DFT results

Q: What does PBE+U give for FeNbO2F2 (Imma)?
A: The max. atomic spin moment ms is 3.770 μB.

Task: estimate the DFT (r2SCAN) result for lithium manganese oxide (LiMn8O16) (#1).
Answer: max. atomic spin moment ms 3.760 μB

Task: estimate the DFT-PBEsol result for TiCrO3 (R3c).
Answer: max. atomic spin moment ms 1.903 μB

Task: estimate the DFT-PBEsol result for lithium hexafluoromanganate(IV) (#113).
Answer: max. atomic spin moment ms 2.931 μB and relative energy vs. P42/mnm ordering 254.3 meV atom⁻¹

Task: estimate the DFT-PBE result for scandium iron niobium silicide (Sc2Fe4Nb2Si7) (#139).
Answer: max. atomic spin moment ms 0.930 μB

Q: What does PBE+U give for cadmium iron nickel oxide (CdFeNi4O8) (#216)?
A: The max. atomic spin moment ms is 4.180 μB.

Q: What does DFT (r2SCAN) give for sodium iron oxide (Na4FeO3) (#9)?
A: The max. atomic spin moment ms is 3.550 μB.

Task: estimate the DFT (LDA) result for cobalt bismuth oxide (Co5BiO12) (#12).
Answer: max. atomic spin moment ms 0.516 μB

Q: What does DFT (r2SCAN) give for sodium nickel iron oxide (Na4NiFe2O6) (#12)?
A: The max. atomic spin moment ms is 2.710 μB.

Task: estimate the DFT (LDA) result for a two-dimensional (2D) nanosheet of lithium iron iodide (LiFeI4).
Answer: max. atomic spin moment ms 3.046 μB

Task: estimate the DFT (r2SCAN) result for strontium vanadium manganese oxide (Sr6V3MnO14) (#38).
Answer: max. atomic spin moment ms 3.650 μB

Task: estimate the DFT-PBE result for sodium iron aluminum silicide (NaFe3AlSi) (#71).
Answer: max. atomic spin moment ms 2.200 μB

Task: estimate the DFT-PBE result for V4Cu2C (Fd-3m).
Answer: max. atomic spin moment ms 0.000 μB

Q: What does hybrid DFT (HSE06) give for CdMnSeTe (#8)?
A: The max. atomic spin moment ms is 4.287 μB.

Task: estimate the DFT (r2SCAN) result for MgMnTi2O6 (R3).
Answer: max. atomic spin moment ms 4.470 μB

Experimentally, LaCo5 (P6/mmm) has an ordered moment of 1.76 μB (for Co, 293 K, time-of-flight neutron powder diffraction).
Q: What does DFT (LDA) give for LaCo5 (Cccm)?
A: The max. atomic spin moment ms is 1.210 μB.

Q: What does DFT-PBE give for tetragonal Ba2CoSi2O7 (spins ferromagnetic)?
A: The max. atomic spin moment ms is 2.482 μB.

Task: estimate the DFT-PBE result for scandium bismuth iron oxide (Sc2BiFeO6) (#146).
Answer: max. atomic spin moment ms 4.135 μB

Task: estimate the DFT (r2SCAN) result for NiSn3O2F10 (#12).
Answer: max. atomic spin moment ms 1.810 μB

Q: What does DFT-PBE give for Lu4Cr3Ga16 intermetallic (#123)?
A: The max. atomic spin moment ms is 2.710 μB.

Task: estimate the AM05 result for potassium cobalt oxide (KCoO4) (#88) (on the lattice of KRuO4).
Answer: max. atomic spin moment ms 0.869 μB

Task: estimate the DFT-PBEsol result for magnesium cadmium manganese sulfide (MgCd2MnS4) (#6) (+5.4% shear strain between [100] and [001]).
Answer: max. atomic spin moment ms 4.236 μB, energy relative to the unstrained structure 3.085 meV atom⁻¹ and shear stress σs 0.785 GPa

Q: What does DFT (r2SCAN) give for Mn2TeSe2O8 (#15)?
A: The max. atomic spin moment ms is 4.550 μB.

In the lab, LaFeO3 (Pnma) shows an ordered moment of 4 μB (for Fe, 290 K, neutron powder diffraction).
Q: What does DFT-PBEsol give for lanthanum iron oxide (#167) (spins alternating (0001) planes)?
A: The max. atomic spin moment ms is 3.653 μB.

Task: estimate the DFT-PBE result for potassium lanthanum chromium oxide (KLaCrO4) (#65) (spins alternating (001) planes).
Answer: max. atomic spin moment ms 2.253 μB and energy difference ΔE relative to the ferromagnetically initialised solution -6.37 meV per Cr atom

Q: What does PBE+U give for europium bismuth phosphide (Eu5Bi2P2) (#64)?
A: The max. atomic spin moment ms is 6.720 μB.

Task: estimate the DFT-PBEsol result for manganese iron oxide (MnFeO3) (#161) (at 6 GPa).
Answer: max. atomic spin moment ms 2.216 μB

Q: What does r2SCAN+rVV10 give for manganous chloride (#12) (+2% uniaxial strain along [100])?
A: The max. atomic spin moment ms is 4.514 μB.

Task: estimate the LDA (VWN) result for strontium manganese platinum oxide (Sr2MnPtO6) (#123) (remark: doubtful).
Answer: max. atomic spin moment ms 2.697 μB

Q: What does DFT (r2SCAN) give for cadmium manganese telluride (CdMnTe2) (#31) (remark: not the ground state)?
A: The max. atomic spin moment ms is 4.431 μB.

Task: estimate the DFT (r2SCAN) result for sodium iron hafnium oxide (NaFeHfO4) (#26).
Answer: max. atomic spin moment ms 4.150 μB

Task: estimate the DFT (r2SCAN) result for cesium rubidium iron oxide (CsRb4Fe3O6) (#122).
Answer: max. atomic spin moment ms 3.850 μB